MACE-MPA-0 (machine-learned potential) run on PdNiSi₂ in Pmn2₁, no. 31 finished: bulk modulus = 159 GPa
SCAN run on 4H-Au in P63/mmc, (0001) surface, 16.8 Å film finished: density of states within about 0.2 eV of the Fermi level = 0.296 states/eV per atom
r²SCAN+D3(BJ) run on perovskite potassium zinc fluoride finished: volume = 13.1 Å³ per atom [experimental value: volume = 13.29 Å³/atom (diffraction)]
LDA run on Li₃PS₂Se₂(100) in P4̄2₁m, no. 113, 6.2-Å-thick slab finished: ionization potential = 5.89 eV